formula & symmetry & system & theory & remark & result & observed \\
\hline
W5Au & Cmmm & same cell size and shape as Ta5Au & DFT-PBEsol & without LO-TO splitting & highest zone-center phonon 164 cm-1 & - \\
K4GaBr5 & I4 & +1% isotropic strain within the (001) plane & DFT-r2SCAN & - & volume 36 Å³/atom & - \\
Na2MoO2Se2 & C2/c & same cell size and shape as Na2MoO2S2 & DFT-HSE06 & doubtful: it relaxed to a cell whose proportions differ from the given one's by over 8% & calculated smallest direct gap 2.298 eV & - \\
LaIr & R-3m & - & DFT-PBEsol & - & formation energy -0.5 eV/atom & - \\
La2Ta3NbRu6 & I4mm & - & BEEF-vdW & - & formation energy -0.3 eV/atom & - \\
Nb5Au & P4/mmm & - & PET-OMat-S (machine-learned potential) & without LO-TO splitting & highest zone-center phonon 215 cm-1 & - \\
HfAuAl & P6_3/mmc & - & PET-OMat-S (machine-learned potential) & - & elastic Debye temperature 262.8 K & - \\
Hf6PtAl2 & P-62m & -1% isotropic strain within the (11-20) plane & SevenNet-0 (machine-learned potential) & - & lowest optical phonon at the zone centre (negative if imaginary) 48.46 cm⁻¹ & - \\
Mg2VO4 & C2/m & - & PBEsol+SOC & - & calculated band gap 0.2 eV & - \\
Heusler ScAg2In & - & - & DFT-PBEsol & - & formation energy -0.4 eV/atom & - \\
Mn2N & P6_3/mmc & +1.2% isotropic strain within the (0001) plane & DFT-HSE06 & - & density of states within about 0.2 eV of the Fermi level 0.448 states/eV per atom; energy relative to the unstrained cell 5.625 meV/atom; mean in-plane stress, positive in tension 8.335 GPa & - \\
VRuCo2 & P4/mmm & - & DFT-r2SCAN & - & lowest optical phonon at the zone centre (negative if imaginary) 180.1 cm⁻¹ & - \\
ZrV2Ru3 & P4/mmm & - & PET-MAD-S 1.6 (machine-learned potential) & - & bulk modulus 167 GPa & - \\
Nb2Ag & Fmmm & same cell size and shape as Nb2Cu & DFT-r2SCAN & - & calculated band gap 0.0 eV & - \\
Cd6TeS5 & Cm & - & PBEsol+D3 & - & formation energy -0.5 eV/atom & - \\
ScRhPtAu & Pmmm & - & DFT-PBEsol & - & volume 16 Å³/atom & - \\
VAl & Cmmm & - & DFT-r2SCAN & - & volume 14 Å³/atom & - \\
Cd4PbS5 & R3m & same cell size and shape as Cd4HgS5 & revM06 & - & calculated band gap 3.4 eV & - \\
MoAl4 & R-3m & - & PBEsol+DMFT & - & largest lasting moment of a d shell in the paramagnet 0.056 μB; largest instantaneous moment of a d shell 1.764 μB; mass enhancement of the quasiparticles 1.061 & - \\
wurtzite BeO & - & -2% isotropic strain within the (10-10) plane & r2SCAN+D3(BJ) & - & calculated smallest direct gap 8.922 eV & unstrained BeO (wurtzite, P63mc): band gap = 10.59 eV \\
TaNO & I4_1md & -1.5% isotropic strain within the (001) plane & DFT-PBEsol & without LO-TO splitting & highest zone-center phonon 773 cm-1 & unstrained TaNO (P21/c): highest zone-centre phonon = 835 cm⁻¹ (powder, Raman at ambient conditions) \\
AgGaI4 & I-4 & - & DFT-PBEsol & doubtful & electron effective mass 0.42 m_e & - \\
vacancy-ordered double perovskite Cs2HfBr6 & Fm-3m & - & DFT-HSE06 & - & volume 38 Å³/atom & - \\
Ni2AuSn2 & P3m1 & - & MACE-MPA-0 (machine-learned potential) & - & volume 17 Å³/atom & - \\
L12 MnNi3 & Pm-3m & -1.6% isotropic strain within the (001) plane & DFT-PBEsol & without LO-TO splitting & highest zone-center phonon 313 cm-1 & - \\
Ti2V2CN3 & Cmmm & - & PET-OMat-S (machine-learned potential) & without LO-TO splitting & highest zone-center phonon 696 cm-1 & - \\
Fe6ZnGe & P4/mmm & +1.6% biaxial strain in the (001) plane & DFT-r2SCAN & - & volume 12 Å³/atom & - \\
YZn3Al2 & P6/mmm & - & DFT-r2SCAN & - & density 5.422 g/cm³; mean distance to the nearest neighbour 2.683 Å; lattice constant a 5.350 Å; lattice constant c 4.188 Å; mean distance from the Zn site to its 8 nearest neighbours 2.639 Å & - \\
LuNi4Sn & F-43m & - & LDA (VWN) & - & density of states within about 0.2 eV of the Fermi level 0.853 states/eV per atom & - \\
TaIrSi & F-43m & - & BLYP & - & volume 18 Å³/atom & TaIrSi (Pnma): volume = 14.64 Å³/atom (diffraction) \\
Ca2CdSO6 & R-3 & - & SCAN+rVV10 & - & hole mass (harmonic mean over directions) 2.468 m_e & - \\
TiHfC2 & R-3m & - & WC & - & density of states within about 0.2 eV of the Fermi level 0.152 states/eV per atom; mean Fermi velocity 5.705 10⁵ m/s & - \\